Simulation summary

## zinc-blende SnC (space group F-43m)
r2SCANh results
calculated smallest direct gap: 1.575 eV

## ordered Ba0.5Sr0.5TiO3 (space group Amm2), at the lattice parameters of BaSrHf2O6
PW91 results
calculated smallest direct gap: 2.638 eV
observed: Ba0.5Sr0.5TiO3 (alloy, Pm-3m): smallest direct gap 3.96 eV (film, optical transmittance)

## ordered LiIn0.5Al0.5Se2 (space group I-4)
GGA-PBE results
calculated smallest direct gap: 2.265 eV

## ordered NaTa0.5Nb0.5O3 (space group R-3)
HSE06@PBE results
calculated smallest direct gap: 4.137 eV

## Zn3In2S6 (space group P3m1), under uniaxial strain of +1.5% in the [1-100] direction
HSE results
calculated smallest direct gap: 0.835 eV
observed: unstrained Zn3In2S6 (P3m1): band gap 2.8 eV (optical absorption)

## lanthanum yttrium oxide (LaYO3) (space group P3m1)
GW (G₀W₀@PBE) results
calculated smallest direct gap: 6.178 eV

## ZrSnSe4 (space group P-3m1)
LDA results
remark: doubtful: the gap is so narrow that the bands may be crossed or inverted
calculated smallest direct gap: 0.704 eV

## byströmite (magnesium antimonate)
HSEsol results
calculated smallest direct gap: 2.894 eV
observed: band gap 4.05 eV (powder, UV-vis diffuse reflectance)

## In2AlN3 (space group P3m1), biaxial ε_∥ = -1%, (0001) plane
HSE06@PBE results
calculated smallest direct gap: 1.204 eV

## ordered Cd0.5Zn0.5S (space group P3m1), (0001) in-plane biaxial strain of +4.5%, no out-of-plane cell relaxation
HSE06@PBE results
calculated smallest direct gap: 2.048 eV

## ordered Mg0.5Cd0.5SnO3 (space group R3), biaxial ε_∥ = +2%, (0001) plane
GGA-PBE results
calculated smallest direct gap: 1.623 eV

## ordered Mg0.5Hg0.5Se (space group R3m), P = 4.5 GPa
PBEsol+U results
calculated smallest direct gap: 0.362 eV

## TiGeSi2N4O2 (space group P1), under uniaxial strain of +2% in the [010] direction
GLLB-SC results
calculated smallest direct gap: 4.559 eV

## HfSiO4 (space group F-43m)
SCAN results
calculated smallest direct gap: 5.282 eV

## InAl2P2As (space group P3m1), +1.12% shear strain between [1-100] and [11-20]
GGA-PBE results
calculated smallest direct gap: 0.892 eV

## BaPbSn2O6 (space group Amm2), biaxial ε_∥ = +3%, (001) plane
HSE06@PBE results
calculated smallest direct gap: 2.174 eV